Task: estimate the DFT-LDA result for GeSSe (P3m1).
Answer: compression modulus 43 GPa

Task: estimate the PET-OMAD-S (machine-learned potential) result for rhombohedral ordered TiS1.75Se0.25 (No. 160).
Answer: compression modulus 49 GPa

Q: What does r2SCAN meta-GGA give for AlGa2N3 (P-3m1) (on the lattice of AlSc2N3)?
A: The compression modulus is 129 GPa.

Task: estimate the PET-OMat-S (machine-learned potential) result for TaSi2C3 (I-4m2).
Answer: compression modulus 196 GPa

Q: What does PET-OMat-S (machine-learned potential) give for TiSiC2 (P3m1)?
A: The compression modulus is 175 GPa.

Task: estimate the PET-OMat-S (machine-learned potential) result for orthorhombic FeMn2Pt (No. 47) (remark: not the ground state).
Answer: compression modulus 169 GPa

Task: estimate the PET-OMAD-S (machine-learned potential) result for VW3Si4 (Pmm2).
Answer: compression modulus 204 GPa

Q: What does MACE-MPA-0 (machine-learned potential) give for monoclinic ordered Sn0.5Si0.5S2 (No. 3)?
A: The compression modulus is 22 GPa.

Q: What does r²SCAN+rVV10 give for HfTe5 (Cmcm)?
A: The compression modulus is 25 GPa.

Q: What does DFT (PBE) give for bcc Mo?
A: The compression modulus is 259 GPa.
Measurements on it find a bulk modulus of 272 GPa (body-centred cubic, XRD in diamond-anvil cell).

Q: What does SevenNet-l3i5 (machine-learned potential) give for tetragonal TiTaC2 (No. 123)?
A: The compression modulus is 292 GPa.

Task: estimate the SevenNet-l3i5 (machine-learned potential) result for rhombohedral ordered Hf0.8Ti0.2N (No. 166).
Answer: compression modulus 260 GPa

Q: What does PET-OMat-S (machine-learned potential) give for hexagonal InTe (No. 194)?
A: The compression modulus is 41 GPa.
Experimentally, InTe (I4/mcm) has a bulk modulus of 28.7 GPa (high-pressure diffraction).

Q: What does DFT (PBE) give for tetragonal Y2InSn5 (No. 139)?
A: The compression modulus is 57 GPa.

Task: estimate the DFT-LDA result for trigonal ordered MgCl1.5Br0.5 (No. 156).
Answer: compression modulus 28 GPa

Q: What does DFT (PBEsol) give for monoclinic MgZn2SeTe2 (No. 8)?
A: The compression modulus is 47 GPa.

Q: What does DFT (PBEsol) give for double perovskite Ba2YNbO6?
A: The compression modulus is 149 GPa.

Q: What does PET-OMat-S (machine-learned potential) give for MgCd2Zn2S5 (R3m)?
A: The compression modulus is 58 GPa.

Q: What does DFT (PBEsol) give for trigonal ordered MgS0.5Te0.5 (No. 156)?
A: The compression modulus is 44 GPa.

Q: What does MACE-MPA-0 (machine-learned potential) give for trigonal ordered MgS0.75Te0.25 (No. 156)?
A: The compression modulus is 47 GPa.

Q: What does DFT (PBE) give for cubic GeCO4 (No. 216)?
A: The compression modulus is 152 GPa.

Q: What does EAM (force field) give for trigonal CoCu2 (No. 164)?
A: The compression modulus is 133 GPa.

Task: estimate the PET-OMAD-S (machine-learned potential) result for Sc4AlN5 (R-3m).
Answer: compression modulus 209 GPa

Task: estimate the EAM (force field) result for L10 NiFe.
Answer: compression modulus 139 GPa